{"compound": "As2 Hg3 I2", "space_group": "No. 12", "system": "at 3 GPa", "method": "Hartree-Fock", "calculated E_g [eV]": 2.79}
{"compound": "montroydite (HgO)", "space_group": "Pnma", "system": "-1% biaxial strain in the (001) plane", "method": "GW (G₀W₀@r2SCAN)", "calculated E_g [eV]": 2.67, "experimental value": "unstrained HgO (Pnma): band gap 2.2 eV (at an unstated temperature)"}